At the r²SCAN level, triclinic CsMnAu₅Zn₂ (P1) shows an enthalpy of formation of -0.25 eV atom⁻¹.
According to r²SCAN, rhombohedral Na₃Lu₅Au₂O₁₀ (R3̄m) has an enthalpy of formation of -2.80 eV atom⁻¹.
According to r2SCAN+U, tetragonal LiNiO₂ (I4₁/amd) has an enthalpy of formation of -1.50 eV atom⁻¹. In the lab, LiNiO2 (R-3m) shows a formation enthalpy of -593.2 kJ/mol, or -1.537 eV/atom (powder, 298 K, high-temperature oxide melt drop solution calorimetry).
According to GGA-PBE, tetragonal Cs₂UO₄ (I4/mmm) has an enthalpy of formation of -2.62 eV atom⁻¹. Experimentally, it has a formation enthalpy of -1928 kJ/mol (single crystal, 298.15 K, weighted average of three determinations, solution calorimetry).
According to r2SCAN+U+rVV10, tetragonal Mn₄AsBr₅ (I4̄) has an enthalpy of formation of -0.88 eV atom⁻¹.
At the GGA-PBE level, Si (Pm) shows an enthalpy of formation of 0.09 eV atom⁻¹.
According to r²SCAN, rhombohedral TlBiHf₂O₆ (R3) has an enthalpy of formation of -2.64 eV atom⁻¹.
According to r2SCAN+rVV10, tetragonal H₂O (P4₂nm) has an enthalpy of formation of -1.06 eV atom⁻¹. In experiments on H2O (ice I (hexagonal), P63/mmc), the formation enthalpy is -292.72 kJ/mol (273 K).
At the r2SCAN+rVV10 level, tetragonal K₂GdInSe₄ (I4̄2m) shows an enthalpy of formation of -1.45 eV atom⁻¹.
According to r2SCAN+rVV10, triclinic TlMn₂CrO₆ (P1̄) has an enthalpy of formation of -1.93 eV atom⁻¹.
According to r2SCAN+U, orthorhombic KFeGe₂O₆ (Fdd2) has an enthalpy of formation of -1.84 eV atom⁻¹.
At the r²SCAN level, triclinic Y₂Pt₃Si (P1̄) (no spin) shows an enthalpy of formation of -1.27 eV atom⁻¹.